First-principles data

formula; symmetry; system; functional; computed band gap [eV]; observed
half-Heusler IrTiSb; -; -; PBEsol; 0.8; optical gap 2.4 eV (diffuse reflectance)
hexagonal Ru2La; P6/mmm; -; r2SCAN; 0.0; Ru2La (Fd-3m): band gap 0 eV (a metal, no gap)
zinc-blende ZnS; -; -; HSE06@PBE; 3.4; band gap 3.6 eV (sphalerite, at Γ)
trigonal SiC; P3m1; +1.5% biaxial strain in the (0001) plane; r²SCAN+D4; 1.1; unstrained SiC (6H, P63mc): band gap 3.0 eV (UV-Vis-NIR transmission)